First-principles data

r2SCAN run on N4Ti2Zr [Fd-3m, #227] finished: magnetization M = 0.00 μB per atom
r2SCAN+rVV10 run on Ag5NOPSb [P1, #1] finished: atomic volume = 16.9 Å^3/atom
PBEsol+DMFT at 600 K with a fixed double counting run on Hf4Mg4N11V3 [C2/m, #12], double counting: fixed, bands: pbesol, kelvin: 600 finished: relative DMFT spectral weight of the magnetic ions at the poorer gap edge (taken as 0 for no gap or a gap set by a wide band) = 0.00 %
r2SCAN+rVV10 run on F2NbO4V [P-1, #2] finished: heat of formation = -2.88 eV/atom
r2SCANh run on MgO2V [I41/amd, #141] finished: atomic volume = 9.6 Å^3/atom
r2SCAN+rVV10 run on B2O5Si [C2221, #20] finished: atomic volume = 11.5 Å^3/atom
r2SCAN+rVV10 run on InSbTeZn [R3m, #160] finished: atomic volume = 31.6 Å^3/atom
r2SCAN run on NbO4Os [P-421m, #113] finished: heat of formation = -2.02 eV/atom
r2SCAN run on AlBaInSi [Cm, #8] finished: magnetization M = 0.00 μB per atom
r2SCAN run on BN5Si3 [P3, #143] finished: atomic volume = 10.1 Å^3/atom
r2SCAN run on Mn6MoO12 [R-3, #148] finished: heat of formation = -2.02 eV/atom
r2SCAN run on MnTe2Y6 [P-62m, #189], (10-10) facet finished: surface formation energy = 0.67 J m-2
PBEsol run on LaN12NaSr4Ti4V2 [P4mm, #99] finished: atomic volume = 13.8 Å^3/atom
r2SCAN+U run on MgO4Ti3 [P-1, #2] finished: D_calc = 4.50 g/cm3, E_hull (compound itself excluded from the hull) = 42 meV per atom
r2SCAN run on GaPt3Ru3 [R-3m, #166], no spin finished: atomic volume = 14.3 Å^3/atom
r2SCAN, from the elastic constants run on B5BaNO7 [P21, #4] finished: polycrystalline P-wave velocity VP = 9.30 km/s, transverse elastic wave velocity vt of the polycrystalline material = 5.77 km/s, elastic Debye temperature = 931 K
r2SCAN run on Au2Ti [I4/mmm, #139], no spin finished: elastic shear modulus = 39.6 GPa, elastic modulus = 110 GPa
r2SCAN run on AlKO12Ru2Sr3Ti [Fd-3m, #227] finished: stabilisation of the most favourable collinear or non-collinear magnetic structure with respect to FM = 108 meV per magnetic atom
r2SCAN+rVV10 run on Cd3TeO5 [Immm] finished: atomic volume = 14.4 Å^3/atom
r2SCAN run on α-quartz germanium oxide [P3121, #152], no spin finished: D_calc = 4.26 g/cm3, cohesive energy of the solid = 4.95 eV/atom; vs experimental value: GeO2 (hexagonal quartz-like, P3121): density = 4.28 g/cm³; GeO2 (hexagonal, P3121): cohesive energy = 4.9094 eV per atom (0 K)
r2SCAN+U run on Al2O5Ti3 [P-1, #2] finished: atomic volume = 10.8 Å^3/atom
r2SCAN run on BiILi2O5 [P3, #143] finished: magnetization M = 0.00 μB per atom
r2SCAN run on monoclinic titanium(II) oxide finished: atomic volume = 10.7 Å^3/atom; vs experimental value: volume = 10.80 Å³/atom (diffraction)
PBEsol+DMFT at 600 K with a fixed double counting run on N4Nb3Ti [Pm-3m, #221] finished: relative DMFT spectral weight of the magnetic ions at the poorer gap edge (taken as 0 for no gap or a gap set by a wide band) = 0.00 %